(NH4)2Fe(C2O4)Cl3·2H2O (P21/m): calculated and measured properties

Volume
- calculated, r2SCAN+U+rVV10: 11.25 Å³/atom
- experiment: 10.74 Å³/atom (293 K, diffraction)